(110)-oriented alpha-copper indium diselenide surface, film thickness 4.1 Å by r2SCAN → electron affinity 4.00 eV; vs experiment: CuInSe2 (I-42d): electron affinity = 4.6 eV
(010)-oriented In2AlAs3 surface (Cc, no. 9), film thickness 12.8 Å by PBE → electron affinity 4.17 eV
(11-20)-oriented NaInF4 surface (R-3m, no. 166), film thickness 5.8 Å by LDA → electron affinity 4.98 eV
CoNi4Al3Si2 (Amm2, no. 38) by MACE-MPA-0 (machine-learned potential) → volume 11.5 Å³/atom
TaNbCP (P-6m2, no. 187) by PBEsol → elastic constant C13 60.09 GPa, elastic constant C33 536.3 GPa, elastic constant C44 65.39 GPa, Poisson's ratio (Hill average) 0.381
Al4In7GaN12 (P3m1, no. 156), Ga_{In}⁰ defect (site 1 of 3), 24-atom simulation cell, with respect to the elemental phases by MACE-MPA-0+D3(BJ) (machine-learned potential) → formation energy -1.24 eV
ordered Mg0.5Cd0.5Te (P3m1, no. 156), Sb_{Te} defect (site 4 of 6), 1-in-18 replacement by LDA (remark: doubtful: the moment doesn't fit the electron count, so bands are partly filled on this k-mesh) → net spin moment of the cell 0.501 μB, largest spin moment on one atom 0.087 μB
Al2InGaP4 (P-42m, no. 111) by GFN1-xTB (tight binding) → volume 22.7 Å³/atom
TaSi2C3 (P3m1), neutral Ta vacancy (site 1 of 2), 48-atom cell by WC → density of states within about 0.4 eV of the Fermi level 0.174 states/eV per atom
Ge2Si (P3m1), neutral Si-on-Ge antisite (site 3 of 8), 36-atom cell, Si-rich by r2SCAN (remark: doubtful: it includes the strain energy of another functional's geometry) → formation energy 0.10 eV
W2TaMo (Ama2, no. 40) by PBEsol → volume 16.4 Å³/atom
(11-20)-oriented Si2CGe surface (R3m, no. 160), film thickness 6.7 Å by RPBE → work function 4.31 eV
(010)-oriented YScInN3 surface (Imm2, no. 44), film thickness 9.4 Å by r2SCAN → surface energy 1.06 J/m2
(11-20)-oriented NiHgAl4 surface (R-3m, no. 166), film thickness 4.1 Å by PBEsol → surface energy 1.23 J/m2
TiNbFe4 (P6_3mc, no. 186) by PET-OMat-S (machine-learned potential) → shear modulus (Hill average) 64.65 GPa, Young's modulus (Hill average) 164.5 GPa, elastic constant C11 205.3 GPa, elastic constant C12 64.09 GPa, elastic constant C13 76.52 GPa, elastic constant C33 245.4 GPa
InGaP2 (R3m), Ge substituting for P (next to 1 Ga and 3 In), 25% Ge by PBEsol (remark: doubtful) → net spin moment of the cell 0.274 μB, largest spin moment on one atom 0.076 μB
hexagonal vanadium diboride by PBE → calculated band gap 0.00 eV; vs experiment: band gap = 0 eV (a metal, no gap)
(11-20)-oriented NaBiSe2 surface (R3m, no. 160), film thickness 7.4 Å by PET-OMat-S (machine-learned potential) → surface energy 0.13 J/m2
(110)-oriented BaThTe4 surface (C2/m, no. 12), film thickness 11.4 Å by r2SCAN+D4 → calculated band gap 1.50 eV
Al (Fm-3m), (001) surface, 12.1 Å film by RPBE → work function 4.17 eV; vs experiment: work function = 4.41 eV (fcc, (001) face)
LiI (Fm-3m), (110) surface, 4.3 Å film by PBE → surface energy 0.10 J/m2
WTaTe4 (P-6m2, no. 187), Ta-site vanadium, 1-in-4 replacement by rev-vdW-DF2 → density of states within about 0.4 eV of the Fermi level 0.404 states/eV per atom, spin polarisation near the Fermi level -5.71 %, net spin moment of the cell 1.785 μB, largest spin moment on one atom 1.194 μB
Ge5SiC2 (P3m1), (11-20) surface, 7.2 Å film by PET-OMAD-S (machine-learned potential) → surface energy 0.77 J/m2
V2WMoS8 (Pmm2, no. 25) by PBE+D3(BJ) → formation energy -0.97 eV/atom